At the GW (G0W0 from PBEsol) level, hexagonal boron nitride (biaxially strained by +3% in the (0001) plane, cell otherwise fixed) shows a calculated E_gap of 4.72 eV. When unstrained BN (hexagonal, P63/mmc) is measured, the band gap is 5.97 eV (single crystal).
According to GGA-PBE, Ru4Ir (P-3m1) ([0001] axis strained uniaxially by -1.5%) has a calculated E_gap of 0.00 eV.
At the LDA level, BaSrZrTiO6 (Pmm2) shows a calculated E_gap of 2.43 eV.
At the HSE level, Bi3As3Te4Se2 (P3m1) (using the Bi3Sb3Te4Se2 cell parameters) (remark: doubtful: the step to a band edge, which was taken from another method's bands, may not hold here) shows a calculated E_gap of 0.40 eV.
According to SCAN, YCrO4 (I41/a) (-1% biaxial strain in the (001) plane) has a calculated E_gap of 0.00 eV.
At the WC level, NaVO2S (P4/mmm) shows a calculated E_gap of 0.00 eV.
At the LDA level, β-CdH2O2 ([11-20] axis strained uniaxially by +1.5%) shows a calculated E_gap of 1.51 eV. When CdH2O2 (P-3m1) is measured, the band gap is 4.45 eV (nanostructure, 40 nm, optical absorption).
According to revPBE, Sc2BiAlO6 (R3) ([0001] axis strained uniaxially by +2%) has a calculated E_gap of 2.67 eV.